DFT results

We ran MS2 on a Sb substitutional on S (Sb_S) (site 2 of 3) in trigonal CdZn5S3Se3 (P3m1) (sublattice concentration 1/9) (remark: doubtful: the moment doesn't fit the electron count, so bands are partly filled on this k-mesh) and found that its net spin magnetization integrated over the cell is 0.556 Bohr magnetons and its highest spin moment of any atom is 0.113 Bohr magnetons.

We ran r2SCAN+rVV10 on a Mn substitutional on Fe (Mn_Fe) (site 1 of 2) in orthorhombic Fe2NiB3 (Cmcm) (doped with 12.5% manganese) and found that its mean density of states in a window of roughly ±0.4 eV centred on E_F is 0.394 states/eV per atom, its near-E_F spin polarization is -25.79 %, its net spin magnetization integrated over the cell is 14.11 Bohr magnetons and its highest spin moment of any atom is 2.069 Bohr magnetons.

We ran PET-OMAD-S+D3(BJ) (machine-learned potential) on a neutral Se-on-Hf antisite in Hf2ZrS4Se2 (C2/m) (27-atom cell, from the pure elements) and found that its defect formation enthalpy ΔH_f is 5.11 eV.

When the (001) facet of ε-FeSi (slab thickness = 4.4 Å) is calculated with HSE06 (remark: doubtful), the calculated electronic band gap is 0.83 eV. Experimentally, bulk FeSi (cubic B20, P213) has a band gap of 0.07 eV (single crystal, infrared reflectivity).